KNaSr2Br6 (#146)
functional: r2SCAN+D3(BJ)
computed lowest direct band-gap energy E_dir: 5.184 eV

CuGaS2 (#9)
functional: PBEsol
remark: doubtful: it relaxed to a cell whose proportions differ from the given one's by over 8%
computed lowest direct band-gap energy E_dir: 0.841 eV
expt.: CuGaS2 (I-42d): band gap 2.33 eV

BaCaPBr (#160)
functional: WC+SOC
computed lowest direct band-gap energy E_dir: 1.455 eV

SnSi7 (P-4m2), +1.2% biaxial strain in the (001) plane
functional: GFN1-xTB (tight binding)
computed lowest direct band-gap energy E_dir: 0.387 eV

B5N3PAs (#44), +1.5% shear strain between [001] and [100]
functional: r2SCAN+SOC
computed lowest direct band-gap energy E_dir: 0.700 eV

NaSrTeI (#160)
functional: PBEsol0
computed lowest direct band-gap energy E_dir: 3.922 eV

NaBeP (#194)
functional: HSE06
computed lowest direct band-gap energy E_dir: 2.477 eV

Sr3V2O8 (#166), -3% biaxial strain in the (10-10) plane
functional: HSE06
computed lowest direct band-gap energy E_dir: 5.461 eV
expt.: unstrained Sr3V2O8 (R-3m): band gap 3.45 eV (powder, 295 K, UV-visible diffuse reflectance)